1. monoclinic KAsF6 in C2/m: PBEsol energy of formation -2.5 eV per atom
2. triclinic LiAg3Cd2Ge2Se6Te2 in P1: PET-OMat-S (machine-learned potential) volume 28 Å³ per atom
3. hexagonal Ta5CdS12 in P-62m, dopants on nearby sites: HSE06+D3(BJ) density of states within about 0.4 eV of the Fermi level 0.430 states/eV per atom
4. La6SnGe in P4/mmm, neutral La vacancy (next to 8 La and 4 Sn), 32-atom cell: r2SCAN density of states within about 0.4 eV of the Fermi level 1.129 states/eV per atom
5. triclinic Ca3MgPd8 in P1: r2SCAN density of states within about 0.4 eV of the Fermi level 0.492 states/eV per atom
6. monoclinic Hf3Ni2Ge4 in C2/m: PBEsol volume 16 Å³ per atom
7. Rb2Mn3O4 in P-1, Fe substituting for Mn (site 2 of 2), 1 in 12: r²SCAN+rVV10 (remark: not the ground state) net spin moment of the cell 59 μB, largest spin moment on one atom 4.171 μB
8. orthorhombic Ta3TiRu4Ni4Pt4 in Immm: r2SCAN calculated band gap 0.0 eV
9. Ca2TiNi3As4 in C222, P substituting for As (site 2 of 3), 1 in 12: SevenNet-l3i5 (machine-learned potential) substitution energy -0.4 eV
10. (110)-oriented tetragonal Nb2Ru3Al surface in P4/mmm, 8.8 Å slab: WC (remark: doubtful: it includes the strain energy of another functional's geometry) surface energy 2.4 J/m²
11. BaFe2P2O8 in R-3, As substituting for P, 1 in 8: r2SCAN calculated widest gap near the Fermi level 0.972 eV, calculated gap between filled and empty levels 0.375 eV [observed: undoped BaFe2P2O8 (R-3): optical gap 1.5 eV (optical spectroscopy)]
12. hexagonal YNiZn4 in P-6m2, gallium dopant on a zinc site (8-fold site), doped with 8.33% gallium: r2SCAN lattice constant a 5.142 Å, lattice constant c 4.140 Å, mean distance from the doped site to its 8 nearest neighbours 2.574 Å, change in volume per atom 0.210 %
13. Cd2Zn3SSe4 in C2, Mg substituting for Zn (next to 1 S and 3 Se), 1 in 9: r²SCAN+D3(BJ)-ATM (remark: doubtful: it includes the strain energy of another functional's geometry) substitution energy -1.3 eV
14. orthorhombic TaIr in Pmma, chromium dopant on an iridium site (site 1 of 2), 1 out of 12: r²SCAN+SOC density of states within about 0.4 eV of the Fermi level 0.756 states/eV per atom
15. orthorhombic Zr2Zn3Al2Sn in F222: OFR2 (remark: doubtful: it includes the strain energy of another functional's geometry) energy of mixing from Zr2Zn3Al3 and Zr2Zn3Sn3 in the Pmmm structure -23.06 meV/atom
16. triclinic Cs3Li3Fe3AsS5 in P1, long dopant–dopant distance: SevenNet-l3i5 (machine-learned potential) interaction energy of the pair (negative for attraction) 0.056 eV
17. D019 WCo3 in P63/mmc, Al substituting for W, 1 in 6: SevenNet-l3i5 (machine-learned potential) substitution energy -0.8 eV
18. monoclinic ZrCl2I2 in P2/c, neutral chlorine monovacancy, simulation box of 30 atoms: HSE06+D3(BJ) calculated widest gap near the Fermi level 1.736 eV, calculated gap between filled and empty levels 1.081 eV, net spin moment of the cell 1 μB, largest spin moment on one atom 0.508 μB
19. trigonal Ta2Mo2Si2BC5 in P3m1, long dopant–dopant distance: PBEsol (remark: doubtful: the cells may differ in a second way, such as a distortion that only some of them made, so their differences needn't come from the stated change) interaction energy of the pair (negative for attraction) 0.326 eV
20. monoclinic RuAsTe in P21/c: HLE16 calculated smallest direct gap 0.869 eV
21. Ca2ZrPbO6 in R3, S substituting for O (site 1 of 2), 1 in 24: SevenNet-0+D3(BJ) (machine-learned potential) substitution energy 3.1 eV
22. hexagonal Y10Ga3Bi3 in P-62m, neutral argon interstitial, simulation box of 32 atoms: r²SCAN+SOC density of states within about 0.4 eV of the Fermi level 0.652 states/eV per atom
23. rhombohedral MgHfSn2 in R-3m: PBEsol density of states within about 0.2 eV of the Fermi level 0.392 states/eV per atom, mean Fermi velocity 7.713 10⁵ m/s
24. (11-20)-oriented trigonal Ni2AuSn2 surface in P3m1, 4.3 Å slab: HSE12+SOC (remark: doubtful: it includes the strain energy of another functional's geometry) surface energy 1.1 J/m²